At the HSE level, rosiaite-type lead metaantimonate (at 3 GPa) shows a calculated minimum vertical band gap of 3.522 eV.
At the HSE level, cubic boron monoarsenide (space group F-43m) (+0.75% biaxial strain in the (001) plane) shows a calculated minimum vertical band gap of 4.039 eV. Experimentally, unstrained BAs (zinc blende, F-43m) has a smallest direct gap of 4.12 eV (300 K, spectroscopic ellipsometry).
According to optB88-vdW, InGaN2 (space group R-3m) (+3% uniaxial strain along [0001]) has a calculated minimum vertical band gap of 0.383 eV. In the lab, In0.5Ga0.5N (alloy, wurtzite, P63mc) shows a band gap of 1.75 eV (film, 295 K, optical absorption).
According to PBE0@PBE, beta-cristobalite SiO2 (space group I-42d) (-2% uniaxial strain along [001]) has a calculated minimum vertical band gap of 8.437 eV. Experimentally, unstrained SiO2 (P42/mnm) has an optical gap of 8.75 eV (single crystal, 290 K, optical absorption threshold).
At the GGA-PBEsol level, TlSbO3 (space group R-3) shows a calculated minimum vertical band gap of 2.413 eV.
At the GW (G0W0 from PBE) level, antifluorite diberyllium carbide shows a calculated minimum vertical band gap of 5.285 eV.
According to WC, ZnO (space group F-43m) (+2% biaxial strain in the (001) plane) has a calculated minimum vertical band gap of 0.505 eV. In the lab, unstrained ZnO (zinc blende, F-43m) shows a band gap of 3.27 eV.
According to HSE, SrMg2N2 (space group P-3m1) has a calculated minimum vertical band gap of 2.925 eV.
At the PBE0@PBE level, antifluorite disodium telluride (-2.4% biaxial strain in the (001) plane, other dimensions held) shows a calculated minimum vertical band gap of 3.664 eV.
According to GGA-PBEsol, lithium calcium germanate (space group I-42m) (+3% biaxial strain in the (001) plane) has a calculated minimum vertical band gap of 4.221 eV.
According to HSE, zincblende boron monophosphide (at 2 GPa) has a calculated minimum vertical band gap of 4.408 eV. Measurements on BP (F-43m) find a smallest direct gap of 4.25 eV (film, photo- and electroreflectance).
At the GW (G0W0 from PBEsol) level, KYS2 (space group R-3m) (at 6 GPa) shows a calculated minimum vertical band gap of 4.119 eV.